According to GGA-PBE, HgInGaTe4 [I-4] (+2.25% biaxial strain in the (001) plane, other dimensions held) has a m_e* of 0.08 m_0. At the DFT-LDA level, Ni3Pd [P-3m1] shows a total magnetic moment per atom of 0.54 μB per atom. In the lab, Ni0.75Pd0.25 (alloy, Fm-3m) shows a saturation moment per atom of 0.59 μB. According to r²SCAN, trigonal ordered NbS1.5Se0.5 [P3m1, No. 156] (biaxial ε_∥ = +1%, (0001) plane) has an average DOS within approximately ±0.2 eV of the Fermi level of 0.870 states/eV per atom. At the GGA-PBE level, trigonal ordered InAg2Cl2.5Br0.5 [P3m1, No. 156] shows a formation energy from the elements of -0.55 eV per atom. At the GGA-PBE level, LiFe2ZnAs2 [P4mm] shows a unit-cell edge length a of 3.880 Å, a length of lattice vector c of 5.719 Å, a density of 6.438 g/cc, an average distance from each atom to its closest neighbor of 2.418 Å, a shortest Fe–X distance (X in the first shell) of 2.345 Å and a longest center-to-vertex distance in the Fe coordination polyhedron of 2.744 Å. At the r²SCAN level, a two-dimensional crystal of InSbTe3 (at the lattice parameters of BiSbTe3) shows a theoretical direct band gap of 1.172 eV. According to PET-OMAD-S (machine-learned potential), SiGe7 [P3m1] (-1.5% uniaxial strain along [0001]) (remark: without LO-TO splitting) has an ω_max(Γ) of 387 cm-1. At the GGA-PBEsol level, orthorhombic Pt3CoNi8 [Pmmm, No. 47] (at the lattice parameters of Fe3CoNi8) shows an average distance from each atom to its closest neighbor of 2.451 Å and a Pt-site bond length averaged over the 12 nearest neighbours of 2.464 Å. At the r²SCAN level, AuCu2Sn [Pmmn] shows a longest center-to-vertex distance in the Sn coordination polyhedron of 2.957 Å. At the PET-OMAD-S (machine-learned potential) level, cubic Ge3N4 [I-43d, No. 220] shows an atomic volume of 11.3 Å³ per atom. At the GGA-PBE level, rhombohedral ordered AlAs0.5Sb0.5 [R3m, No. 160] (biaxial ε_∥ = -0.75%, (0001) plane) shows a unit-cell edge length a of 4.198 Å, a length of lattice vector c of 20.85 Å, a density of 3.924 g/cc, an average distance from each atom to its closest neighbor of 2.535 Å, a shortest Sb–X distance (X in the first shell) of 2.627 Å and a longest center-to-vertex distance in the Sb coordination polyhedron of 2.688 Å. According to PBE+D3(BJ), rhombohedral ScSbSe2Te [R3m, No. 160] has a C33 of 68.65 GPa, a C44 of 27.17 GPa and a VRH Poisson's ratio of 0.240.